Calculations on InBNSb [P3m1, trigonal] ((0001) biaxial strain, ε = -1.2%) with PET-MAD-S 1.6 (machine-learned potential) yield a frequency of the lowest Γ-point optical mode (negative values denote imaginary frequencies) of 74.75 cm⁻¹. With DFT (PBE), we obtain for PbMn<sub>5</sub>SeTe<sub>5</sub> [P3m1, trigonal] a cell volume per atom of 33.1 Å^3/atom. Calculations on MnFe [P4/mmm, tetragonal] (+0.8% uniaxial strain parallel to [001]) with MEAM (force field) (remark: without LO-TO splitting) yield an ω<sub>max</sub>(Γ) of 209 cm⁻¹. Calculations on TiMo<sub>2</sub>SnSe<sub>8</sub> [C2/m, monoclinic] (lattice parameters set to TiMo<sub>2</sub>SnS<sub>8</sub> values) with DFT (PBEsol) yield a mean NN distance of 2.509 angstrom and an average of the 3 shortest interatomic distances from the Se site of 2.538 angstrom. Calculations on beta-YPS ((100) biaxial strain, ε = -2%) with HSE06@PBE yield a computed E<sub>gap</sub> of 6.54 eV. Calculations on an atomically thin sheet of VSn<sub>2</sub>S<sub>6</sub> (biaxially strained in plane by -1%) with DFT-LDA yield a DOS within ~0.2 eV of E<sub>F</sub> of 0.450 states/eV per atom, a spin polarization near E<sub>F</sub> of 74.58 % and a maximum spin magnetic moment on a single atom of 0.860 Bohr magnetons. With PW91, we obtain for iridium(IV) oxide (IrO<sub>2</sub>) [Pa-3, cubic] ((111) biaxial strain, ε = +2%) a frequency of the lowest Γ-point optical mode (negative values denote imaginary frequencies) of 176.8 cm⁻¹. Calculations on Cs<sub>2</sub>HgSe [Fm-3m, cubic] with PBE+D3(BJ) yield a ΔH<sub>f</sub> of -0.80 eV atom⁻¹. Calculations on an atomically thin sheet of ZrSnSe<sub>4</sub> (biaxially strained in plane by +0.8%) with DFT-LDA yield an electron work function of 6.05 eV. Calculations on Cd3SSeTe [P3m1] (on the lattice of Hg3SSeTe) with HSE06 hybrid DFT yield a computed E<sub>g</sub>^dir of 0.791 eV. Calculations on an atomically thin sheet of BiSbSeTe<sub>2</sub> with HSE06 hybrid DFT (remark: doubtful) yield a VBM depth below vacuum of 5.52 eV. Calculations on GaAlO<sub>3</sub> [Pnma, orthorhombic] with HSE06@PBE yield a computed E<sub>g</sub>^dir of 4.465 eV. In experiments on GaAlO3 (alloy, R-3c), the band gap is 6.45 eV (film, XPS energy-loss onset). With PBE+D3, we obtain for cubic cesium triiodogermanate [Pm-3m, cubic] an effective mass of electrons of 0.07 m0. With DFT (PBEsol), we obtain for ZnHgS2 [P-4m2] (+1.5% uniaxial strain along [100], other dimensions held) a frequency of the lowest Γ-point optical mode (negative values denote imaginary frequencies) of 43.22 cm⁻¹. Calculations on hafnium(III) nitride (HfN) [Fm-3m, cubic] (lattice parameters set to HfC values) with DFT (PBEsol) yield a mean NN distance of 2.302 angstrom and an average of the 6 shortest interatomic distances from the N site of 2.302 angstrom. With DFT (PBEsol), we obtain for an atomically thin sheet of LiSbSe<sub>2</sub> (biaxially strained in plane by +1%) (remark: doubtful) an electron work function of 4.69 eV. Calculations on antiperovskite Mn3GaC [Pm-3m] with PET-OMat-S (machine-learned potential) yield a cell volume per atom of 11.0 Å^3/atom. In the lab, it shows a volume of 11.83 Å³/atom (diffraction). With DFT-LDA, we obtain for orthorhombic zinc tin nitride [Pna2<sub>1</sub>, orthorhombic] a ΔH<sub>f</sub> of -0.43 eV atom⁻¹. With DFT (PBE), we obtain for aluminum orthotantalate (AlTaO<sub>4</sub>) [Cmmm, orthorhombic] ((100) biaxial strain, ε = +1%) a unit cell dimension a of 6.428 angstrom, a lattice parameter b of 6.655 angstrom, a lattice parameter c of 3.034 angstrom, a density of 6.957 g/cm^3, a mean NN distance of 1.975 angstrom and a min. Al–1NN distance of 1.951 angstrom. In the lab, unstrained AlTaO4 (alumotantite, Pbcn) shows a density of 7.47 g/cm³. Calculations on VMo<sub>2</sub>N<sub>3</sub> [P-6m2, hexagonal] with DFT (PBEsol) yield a DOS within ~0.4 eV of E<sub>F</sub> of 0.487 states/eV per atom. With DFT (PBEsol), we obtain for Ga<sub>3</sub>AlSb<sub>4</sub> [P3m1, trigonal] (remark: without LO-TO splitting) an ω<sub>max</sub>(Γ) of 319 cm⁻¹. Calculations on WMoS2Se2 [P-6m2] (-3.6% biaxial strain in the (0001) plane) with DFT (PBE) yield a computed E<sub>gap</sub> of 0.91 eV. In the lab, WMoS2Se2 (alloy, P63/mmc) shows an optical gap of 1.74 eV (nanostructure, UV-Vis absorbance). With GFN1-xTB (tight binding), we obtain for HfTi<sub>3</sub>O<sub>8</sub> [Cm, monoclinic] ((001) biaxial strain, ε = -0.75%) an effective mass of electrons of 2.02 m0. With PW91, we obtain for AgScSb<sub>2</sub>O<sub>7</sub> [I-4m2, tetragonal] (at 2.5 GPa) a cell volume per atom of 14.4 Å^3/atom. Calculations on Cs2AgGaCl6 [P-3m1] (+2.4% uniaxial strain along [0001]) with SevenNet-l3i5+D3(BJ) (machine-learned potential) yield a frequency of the lowest Γ-point optical mode (negative values denote imaginary frequencies) of 24.33 cm⁻¹. Calculations on Li<sub>2</sub>NbBiO<sub>6</sub> [R-3, rhombohedral] ((0001) biaxial strain, ε = +2.25%) with DFT (PBE) (remark: doubtful) yield an orientationally averaged effective hole mass (harmonic average) of 2.409 m0. Calculations on B1 yttrium monosulphide with optB88-vdW yield a computed E<sub>gap</sub> of 0.00 eV. When YS (Fm-3m) is measured, the band gap is 0 eV (a metal, no gap). With r2SCAN meta-GGA, we obtain for hafnium(IV) selenide (HfSe<sub>2</sub>) [P2<sub>1</sub>/c, monoclinic] ((100) biaxial strain, ε = -2%) (remark: doubtful) a one-third of the trace of the high-frequency dielectric tensor of 11.79 and a zero-frequency electronic refractive index (directional average) of 3.434. Experimentally, unstrained HfSe2 (CdI2 type, P-3m1) has an electronic permittivity of 8.05 (in the basal plane, 298 K, infrared reflectance). Experimentally, unstrained HfSe2 (P-3m1) has a refractive index of 2.84. With r2SCAN+D3(BJ), we obtain for WMo3S4Se4 [P3m1] (-2% biaxial strain in the (0001) plane) an effective mass of electrons of 0.58 m0. With HSE06@PBE, we obtain for HfZrSnS<sub>6</sub> [P3m1, trigonal] ((0001) biaxial strain, ε = -1%) a computed E<sub>gap</sub> of 1.71 eV. With DFT (PBEsol), we obtain for 2H-germanium (at 1.5 GPa) a cell volume per atom of 22.3 Å^3/atom. Measurements on Ge (Fd-3m) at ambient pressure find a volume of 22.64 Å³/atom (298 K, diffraction). With DFT (PBE), we obtain for CoPdGeSi [Pmn21] (on the lattice of CoNiGeSi) a DOS within ~0.2 eV of E<sub>F</sub> of 0.268 states/eV per atom.